Computed values

Calculations on CaPdPtSi₂(100) surface in I4mm, #107 with DFT-r2SCAN yield an electron work function of 4.2 eV. With DFT-r2SCAN, we obtain for Sr₃Ca₃IrPt₂ in P-6, #174 a ΔHf of -0.6 eV per atom. Calculations on Cu5TeCl3 in R3m with r2SCAN+rVV10 yield a volume per atom of 20 Å³ per atom. Experiment gives NbS2 (phase not stated) a formation enthalpy of -356 kJ/mol, or -1.23 eV/atom (298.15 K). With optB86b-vdW, we obtain for NbS₂ (niobium(IV) sulfide) in P-6m2, #187 a ΔHf of -1.1 eV per atom. In experiments on BaZnF4 (Cmc21), the volume is 14.83 Å³/atom (150 K, diffraction). With r2SCAN+rVV10, we obtain for BaZnF4 in Cmc21 a volume per atom of 14 Å³ per atom. Calculations on the (111) surface of Co3As in Pm-3m (no spin) with DFT-PBE yield an electron work function of 4.6 eV. Calculations on K₂LiYH₆ in Fm-3m, #225 with DFT-r2SCAN yield a density of 1.92 g/cm^3 and an E_coh per atom of 2.51 eV per atom. With DFT-PBE, we obtain for Cs₄LiSiO₄ in I-4, #82 a volume per atom of 47 Å³ per atom.